Calculated properties

PBE+U run on Bi1 Co2 Mn1 O6 (space group Cmcm, orthorhombic) finished: atomic volume = 13.4 Å³ per atom
PET-OMat-S (machine-learned potential) run on ordered In0.25Al0.75N (space group Pm, monoclinic), under biaxial strain of +1.5% in the (001) plane finished: atomic volume = 12.1 Å³ per atom
GGA-PBE run on Ge1 O6 Pb2 Zr1 (space group Amm2, orthorhombic), under biaxial strain of -3.6% in the (100) plane finished: atomic volume = 13.6 Å³ per atom
SevenNet-0 (machine-learned potential) run on ordered Zr0.75Hf0.25O2 (space group P-4m2, tetragonal), under biaxial strain of +1.5% in the (110) plane finished: atomic volume = 11.9 Å³ per atom
SCAN run on B4 Co1 Fe3 (space group Imm2, orthorhombic), under uniaxial strain of +0.5% in the [100] direction finished: atomic volume = 7.8 Å³ per atom
GGA-PBEsol run on ordered Hf0.5Zr0.5O2 (space group Pc, monoclinic), under uniaxial strain of -2.4% in the [001] direction finished: atomic volume = 11.0 Å³ per atom
WC run on c-BAs finished: atomic volume = 13.9 Å³ per atom [expt.: volume = 13.63 Å³/atom (diffraction)]
PET-OMat-S (machine-learned potential) run on Hf2WMoN4 (space group C2/m), +1.2% uniaxial strain along [010] finished: atomic volume = 11.1 Å³ per atom
GFN1-xTB (tight binding) run on ordered NiGe0.25Si0.75 (space group Pm, monoclinic), under biaxial strain of +1% in the (001) plane (remark: doubtful: it relaxed to a cell whose proportions differ from the given one's by over 8%) finished: atomic volume = 13.9 Å³ per atom
r²SCAN run on ordered W0.5Mo1.5N (space group C2/m, monoclinic), under biaxial strain of -2% in the (010) plane finished: atomic volume = 11.8 Å³ per atom
MACE-MPA-0+D3(BJ) (machine-learned potential) run on GeSSe (space group P3m1) finished: atomic volume = 21.0 Å³ per atom
GGA-PBE run on C2 Ge2 Nb3 Sn1 (space group P3m1, trigonal) (remark: doubtful) finished: atomic volume = 17.9 Å³ per atom
vdW-DF-cx run on rock-salt GeSe (space group Fm-3m) finished: atomic volume = 22.8 Å³ per atom [expt.: GeSe (Pnma): volume = 22.91 Å³/atom (diffraction)]
GGA-PBEsol run on Ba2 O9 Sr1 Ti3 (space group P4mm, tetragonal), under biaxial strain of +1.5% in the (100) plane finished: atomic volume = 12.7 Å³ per atom
GGA-PBEsol run on ordered In0.125Ga0.125Al0.75N (space group Pm, monoclinic) finished: atomic volume = 11.1 Å³ per atom
GGA-PBEsol run on As2 O7 Os2 (space group Fd-3m, cubic) finished: atomic volume = 11.1 Å³ per atom